DFT results

Q: What does GLLB-SC give for BiAlO3 in R3m?
A: The hole conductivity effective mass (directional harmonic mean) is 1.743 m_0.

Task: estimate the DFT-PBEsol result for the scandium gallium nitride Sc6GaN7 in Immm (ε_biax = -1% in the (001) plane).
Answer: lattice parameter along the a axis 3.111 angstrom, b-axis length 4.422 angstrom, unit-cell parameter c 22.00 angstrom, density ρ 4.802 g/cm^3, average distance from each atom to its closest neighbor 2.195 angstrom and minimum first-shell distance around Ga 2.167 angstrom

Q: What does DFT-PBE give for the ruthenium niobium oxide RuNbO4 in I-4m2?
A: The average DOS within approximately ±0.2 eV of the Fermi level is 0.582 states/eV per atom.

Q: What does rigid-ion Morse (force field) give for GeO6Si2 in C222 (ε_biax = -1% in the (100) plane)?
A: The strain energy is 1.771 meV/atom and the mean in-plane stress σ∥ (positive = tensile) is -1.901 GPa.

Task: estimate the DFT-PBEsol result for Ge3N8Si3 in P-6 (+3% (0001) biaxial strain, out-of-plane dimension fixed).
Answer: average electron effective mass 0.34 m_0

Q: What does MACE-MPA-0 (machine-learned potential) give for intermetallic BaZrAl8 in C2/m?
A: The volume per atom is 20.8 Å^3/atom.

Q: What does DFT-PBE give for GeSi3Ti2 in Aem2?
A: The volume per atom is 15.0 Å^3/atom.

Q: What does DFT (LDA) give for MgPbBi2 in P4/mmm (+1.2% biaxial strain in the (001) plane) (remark: doubtful)?
A: The strain energy is 1.821 meV/atom.

Task: estimate the DFT (LDA) result for intermetallic Ba2InBi in Amm2 (applied [100]–[001] shear of +1.2%).
Answer: calculated Eg 0.00 eV

Q: What does rev-vdW-DF2 give for TaReS4 in P-6m2?
A: The volume per atom is 18.5 Å^3/atom.

Q: What does DFT-PBEsol give for ZrTaW2Si8 in C222 (-3% uniaxial strain along [100])?
A: The lattice parameter along the a axis is 8.159 angstrom, the b-axis length is 8.726 angstrom, the unit-cell parameter c is 4.745 angstrom, the density ρ is 8.500 g/cm^3, the average distance from each atom to its closest neighbor is 2.548 angstrom and the minimum first-shell distance around Ta is 2.572 angstrom.

Task: estimate the DFT-r2SCAN result for Sr4ZrTi3O12 in Pmmm.
Answer: average electron effective mass 0.68 m_0

Q: What does DFT (LDA) give for the lead tin iodide Pb2SnI6 in P3m1?
A: The hole conductivity effective mass (directional harmonic mean) is 0.965 m_0.

Task: estimate the PBE+D3(BJ) result for AlB3Ga2N6 in Amm2.
Answer: lattice parameter along the a axis 6.212 angstrom, b-axis length 2.920 angstrom, unit-cell parameter c 15.14 angstrom, density ρ 3.420 g/cm^3 and average distance from each atom to its closest neighbor 1.678 angstrom

Task: estimate the DFT-r2SCAN result for the hafnium zirconium oxide Hf3ZrO8 in P-4m2.
Answer: calculated minimum direct band gap 4.921 eV

Q: What does DFT-PBEsol give for a 2D sheet of B2NP (+1.6% uniaxial strain along the shortest lattice vector)?
A: The ionization energy is 5.15 eV.

Q: What does PET-OMat-S (machine-learned potential) give for GeO8Si2Zr in P2/m (ε_biax = +2% in the (100) plane)?
A: The volume per atom is 9.9 Å^3/atom.

Task: estimate the WC result for the indium gallium aluminum phosphide InGa3Al2P6 in Cm.
Answer: average electron effective mass 0.21 m_0

Task: estimate the DFT-r2SCAN result for CsRbPb2I6 in P4/mmm.
Answer: calculated minimum direct band gap 1.587 eV

Task: estimate the DFT-PBEsol result for intermetallic Ni2CuSn in Ama2 (+2.4% (001) biaxial strain, out-of-plane dimension fixed).
Answer: average distance from each atom to its closest neighbor 2.543 angstrom, minimum first-shell distance around Cu 2.511 angstrom and longest Cu bond length in the first coordination shell 2.860 angstrom

Q: What does DFT-PBE give for rocksalt CNb in Fm-3m (remark: doubtful)?
A: The isotropic shear modulus μ (Hill approximation) is 209.5 GPa, the elastic tensor component C11 is 665.3 GPa, the Hill-averaged Poisson ratio is 0.218, the polycrystalline P-wave velocity is 8.668 km s⁻¹, the transverse elastic wave velocity in the polycrystal is 5.205 km s⁻¹ and the θD from elastic constants is 764.7 K.
When it is measured, the shear modulus is 182 GPa, the C11 is 620 GPa (rock salt, single crystal), the Poisson's ratio is 0.21 (fcc) and the Debye temperature is 790 K (calorimetric, T³ term of the low-temperature heat capacity).

Q: What does PBE+D3 give for CaFH3Hg in Amm2?
A: The average DOS within approximately ±0.2 eV of the Fermi level is 0.148 states/eV per atom.

Task: estimate the PBE+D3(BJ) result for Se2TaTe2W in P-6m2.
Answer: average DOS within approximately ±0.2 eV of the Fermi level 0.832 states/eV per atom

Q: What does DFT-HSE06 give for RbCuTe in P4/nmm?
A: The calculated Eg is 1.17 eV.

Task: estimate the rSCAN result for C2HfSi in P3m1.
Answer: calculated minimum direct band gap 1.503 eV

Q: What does PET-OMat-S (machine-learned potential) give for CaAuAs in P63/mmc (+1% biaxial strain in the (10-10) plane)?
A: The minimum optical phonon frequency ω_min at the Γ point (imaginary modes negative) is -31.53 1/cm.

Q: What does PBE+D3(BJ) give for 2H β-GaSe (ε_biax = +1.6% in the (0001) plane) (remark: without LO-TO splitting)?
A: The ω_max(Γ) is 300 1/cm.
In experiments on unstrained GaSe (hexagonal layered (beta), P63/mmc), the highest zone-centre phonon is 306.4 cm⁻¹ (single crystal, Raman scattering).

Task: estimate the DFT-PBEsol result for the scandium tantalum gallium arsenide ScTaGa2As2 in F222 (ε_biax = +1% in the (100) plane).
Answer: longest Ta bond length in the first coordination shell 2.949 angstrom and εzz (z normal to the (100) plane) -0.598 %

Task: estimate the DFT-PBE result for the scandium indium aluminum oxide ScIn2AlO6 in R3 (remark: doubtful: it includes the strain energy of another functional's geometry).
Answer: E_f -2.31 eV/atom

Q: What does Tersoff (force field) give for hexagonal diamond Si (remark: without LO-TO splitting)?
A: The ω_max(Γ) is 536 1/cm.
Experimentally, Si (P63/mmc) has a highest zone-centre phonon of 516 cm⁻¹ (4-layer polytype, powder, Raman at room temperature).

Task: estimate the DFT-PBEsol result for the lanthanum iron silicide LaFeSi in P4/nmm (under uniaxial strain of +1% in the [110] direction, other dimensions fixed).
Answer: average DOS within approximately ±0.2 eV of the Fermi level 0.887 states/eV per atom, strain energy 1.268 meV/atom and σ_uniaxial (tensile > 0) 2.125 GPa

Task: estimate the optB88-vdW result for the tantalum oxide Ta2O5 in Cmmm.
Answer: calculated Eg 2.04 eV
Experiment gives Ta2O5 (phase not stated) a band gap of 4.2 eV (300 K).